First-principles data

K5AuP2 (R-3m) was studied in PBEsol, where its calculated lowest direct bandgap equals 1.284 eV.

Within r2SCAN, double perovskite Ca3WO6 (+1.5% (100) biaxial strain) is found to have a calculated lowest direct bandgap of 3.811 eV.

Ba3Lu2Se6 (I4/mmm) was studied in r2SCAN, where its calculated lowest direct bandgap equals 1.548 eV.

Within HSE06, SbAgSe2 (#166) is found to have a calculated lowest direct bandgap of 0.989 eV.

Li2ZnTi3O8 (P213) was studied in mBEEF, where its calculated lowest direct bandgap equals 3.739 eV.

Within sX-LDA, C7H6N2 (#4) is found to have a calculated lowest direct bandgap of 4.109 eV.

Sr4Zr3O10 (#139) (uniaxially strained by -1% along [110]) was studied in HSE06, where its calculated lowest direct bandgap equals 5.123 eV.

Within rVV10, C7H8N4Te (#4) (-2% (010) biaxial strain) is found to have a calculated lowest direct bandgap of 1.378 eV.

SiO2 (#1) was studied in LC-ωPBE, where its calculated lowest direct bandgap equals 13.23 eV. As measured, SiO2 (P42/mnm) has an optical gap of 8.75 eV (single crystal, 290 K, optical absorption threshold).

MgIn2SnO6 (P-3m1) (on the lattice of MgGa2SnO6) was studied in evGW0@r2SCAN, where its calculated lowest direct bandgap equals 2.740 eV and its median energy of optical transitions equals 10.65 eV.

Within HSE06, Ga4Al3As7 (#146) (at p = 6 GPa) is found to have a calculated lowest direct bandgap of 2.580 eV and a direction-averaged hole mass mh (harmonic mean) of 0.210 m_e.

ordered Zn0.375Hg0.625Se0.5Te0.5 (#8) (P1 chemical order, 50% hetero-pairs) was studied in HSE06, where its calculated lowest direct bandgap equals 0.203 eV.

monoclinic BaBiO3 (C2/m) was studied in HSE06, where its calculated lowest direct bandgap equals 2.033 eV.

Within LDA, NaBa2O6Br (#225) is found to have a calculated lowest direct bandgap of 0.538 eV.

Within vdW-DF3-opt2, C18H8N4O2 (#12) is found to have a calculated lowest direct bandgap of 1.406 eV.

ordered SnS0.2Se0.6Te0.2 (#107) (+2% [001] uniaxial strain, lateral dimensions fixed) was studied in HSE03, where its calculated lowest direct bandgap equals 0.282 eV.

Within HSE06+D3(BJ), alpha-SnO (#129) (strained +2.4% in shear between [001] and [110]) is found to have a calculated lowest direct bandgap of 2.595 eV. In experiments on unstrained SnO (P4/nmm), the smallest direct gap is 2.27 eV.

LiBiO3 (R3c) was studied in GW (G0W0@PBE), where its calculated lowest direct bandgap equals 1.760 eV. Experimentally, LiBiO3 (Pccn) has an optical gap of 1.7 eV (diffuse reflectance).

Within GLLB-SC, C9H10P2 (P21) is found to have a calculated lowest direct bandgap of 4.862 eV.

KRhGeS4 (#74) was studied in HSE06, where its calculated lowest direct bandgap equals 1.154 eV and its median energy of optical transitions equals 4.168 eV.

Within HSE06, Ga2InAs3 (#36) is found to have a calculated lowest direct bandgap of 0.866 eV.

TlMgSbBr6 (P312) was studied in DD-RSH-CAM, where its calculated lowest direct bandgap equals 4.232 eV.

MgBeCd2Te4 (#156) was studied in HSE06, where its calculated lowest direct bandgap equals 2.071 eV and its direction-averaged hole mass mh (harmonic mean) equals 0.362 m_e.

Within HSE06+D3, C4H9PO4Te (Pc) is found to have a calculated lowest direct bandgap of 4.225 eV.